Computed values

* Bi$_{2}$Cu (space group P$\bar{3}$m1, trigonal), ISPIN = 1: optB86b-vdW calculated band gap 0.00 eV
* Pt$_{5}$Sc$_{4}$Si$_{3}$ (space group Pm, monoclinic): DFT (r2SCAN) calculated band gap 0.00 eV
* Y2CoTi2N5 (space group C2/c): DFT (r2SCAN) calculated band gap 0.00 eV
* ScMnO$_{3}$ (space group Cc, monoclinic): DFT (r2SCAN) calculated band gap 0.86 eV
* IrNiMoSi$_{2}$ (space group P$\bar{1}$, triclinic): DFT (r2SCAN) calculated band gap 0.00 eV
* Bi$_{2}$Ni$_{4}$S (space group P6$_{3}$/mmc, hexagonal): r2SCAN+rVV10 calculated band gap 0.00 eV
* Zr$_{4}$Ca$_{3}$As$_{3}$ (space group C2/m, monoclinic): DFT (r2SCAN) calculated band gap 0.00 eV
* BaCuCdAlSe4 (space group I-4): DD-r2SCANH with spin-orbit coupling calculated band gap 1.12 eV
* Pd$_{2}$NiF$_{6}$ (space group P2$_{1}$/c, monoclinic): r2SCAN+U calculated band gap 1.49 eV
* β-TaON (space group P21/c): B3LYP calculated band gap 3.56 eV [measured: band gap = 2.4 eV]
* ilmenite-type calcium stannate: hybrid DFT (HSE06) calculated band gap 4.80 eV [measured: band gap = 4.4 eV (powder, optical absorption)]
* Al$_{3}$Mn$_{2}$ (space group P4$_{1}$32, cubic): DFT (r2SCAN) calculated band gap 0.00 eV [measured: Al3Mn2 (phase not stated): band gap = 0 eV (metallic, no gap)]
* AlVO3 (space group R-3): r2SCAN+U calculated band gap 1.38 eV
* Mg3ZnO4 (space group I4/mmm): hybrid DFT (HSE06) calculated band gap 4.40 eV
* NiNbF8 (space group P21212): r2SCAN+U+rVV10 calculated band gap 0.93 eV
* lanthanum yttrium oxide (LaYO$_{3}$) (space group R$\bar{3}$, rhombohedral): DFT (r2SCAN) calculated band gap 4.52 eV